Calculations on AlIn3P2As2 [P3m1, #156] with AM05 yield a calculated smallest direct gap of 0.338 eV.
With hybrid DFT (HSE06), we obtain for RhIrW2 [Cmmm, #65] a density of states within about 0.2 eV of the Fermi level of 0.386 states/eV per atom.
Measurements on ZnO (P63mc) find a highest zone-centre phonon of 552 cm⁻¹ (the silent B1 mode, at 10 K, by inelastic neutron scattering, on a single crystal). With Tersoff (force field), we obtain for B3 zinc oxide (-1.6% [110] uniaxial strain) (remark: without LO-TO splitting) a highest zone-center phonon of 680 cm-1.
With SG4, we obtain for In3Pd2Rh [P4/mmm, #123] a density of states within about 0.2 eV of the Fermi level of 0.452 states/eV per atom.
Calculations on CuCo2Nb [Fm-3m, #225] (with the lattice vectors of NbCo2Al) with PBEsol+DMFT yield a largest lasting moment of a d shell in the paramagnet of 0.194 μB, a largest instantaneous moment of a d shell of 1.743 μB and a mass enhancement of the quasiparticles of 1.486.
With rev-vdW-DF2, we obtain for Hg2GeTe4 [I-4, #82] (strained +3.38% in shear between [001] and [100]) (remark: without LO-TO splitting) a highest zone-center phonon of 212 cm-1.
With DFT (r2SCAN), we obtain for Zn2Ge2P2SbAs [P1, #1] (remark: without LO-TO splitting) a highest zone-center phonon of 364 cm-1.
In experiments on SnIn (phase not stated), the band gap is 0 eV (a metal, no gap). With hybrid DFT (HSE06), we obtain for SnIn [C2/m, #12] a calculated band gap of 0.0 eV.
With PET-OMat-S (machine-learned potential), we obtain for Zn4CdSe3Te2 [Imm2, #44] a lowest optical phonon at the zone centre (negative if imaginary) of 36.13 cm⁻¹, a mean lattice thermal conductivity at 300 K of 4.919 W/(m K) and a mean lattice thermal conductivity at 300 K with a single isotope of each element of 5.042 W/(m K).
Calculations on BiAlZn2O6 [R3, #146] (-2% equibiaxial strain in (11-20)) with DFT (r2SCAN) (remark: without LO-TO splitting) yield a highest zone-center phonon of 654 cm-1.
With hybrid DFT (HSE06), we obtain for GaCu2BS4 [I-4, #82] a hole mass (harmonic mean over directions) of 0.864 m_e and an energy of mixing from CuBS2 and CuGaS2 in the I-42d structure of 8.686 meV/atom.
Calculations on SnPt2Se6 [P-3m1] (+1% biaxial strain in the (0001) plane) with DFT (LDA) yield a calculated band gap of 0.0 eV.
With sX-LDA, we obtain for α-oxygen (at 3 GPa) a calculated band gap of 5.7 eV.
With HISS+SOC, we obtain for In2AuAgZr8 [C2/m, #12] (+1% equibiaxial strain in (001)) (remark: doubtful) an energy relative to the unstrained cell of 1.591 meV/atom.
With DFT (PBEsol), we obtain for HfAuAl [P-6m2] a lowest optical phonon at the zone centre (negative if imaginary) of 78.41 cm⁻¹.
Calculations on Zn4Cd3S7 [R3m, #160] with hybrid DFT (HSE06) yield a volume of 22 Å³/atom.
Calculations on Zn2NiCoZr2Sc2 [I4mm, #107] (at 8 GPa) with r²SCAN+SOC (remark: doubtful: the average over energy may be far from the value at the Fermi level itself, and can even change the other way) yield a density of states within about 0.2 eV of the Fermi level of 0.749 states/eV per atom.
With MACE-MPA-0 (machine-learned potential), we obtain for NbTaSc2Ge2 [P-4m2, #115] a formation energy of -0.6 eV/atom.
With hybrid DFT (HSE06), we obtain for PdSrAs [P63/mmc, #194] (with the lattice vectors of SrPdP) (remark: without LO-TO splitting) a highest zone-center phonon of 281 cm-1.
Calculations on MgTl2ZnF6 [Fm-3m] with DFT (PBEsol) yield a volume of 14 Å³/atom.
With DFT (r2SCAN), we obtain for ordered MnS0.5Te0.5 [Pmn21, #31] (at 1.5 GPa) (remark: without LO-TO splitting) a highest zone-center phonon of 294 cm-1.
Calculations on La2ScZrP4 [P2/m] (on the lattice of Y2ScZrP4) with DFT (r2SCAN) yield an electron-phonon coupling constant λ of 0.198 and an electrons' mean free path at 300 K of 15.27 nm.
Calculations on Nb4Ti [R-3m, #166] with DFT (PBEsol) yield a lowest optical phonon at the zone centre (negative if imaginary) of 127.3 cm⁻¹, a resistivity from phonons at 300 K (in the basal plane) of 46.35 μΩ cm, a resistivity from phonons at 300 K (along c) of 50.61 μΩ cm, an electron-phonon coupling constant λ of 1.494 and an electrons' mean free path at 300 K of 1.508 nm.
With rVV10, we obtain for PdNb2S6 [C2/m] a volume of 20 Å³/atom.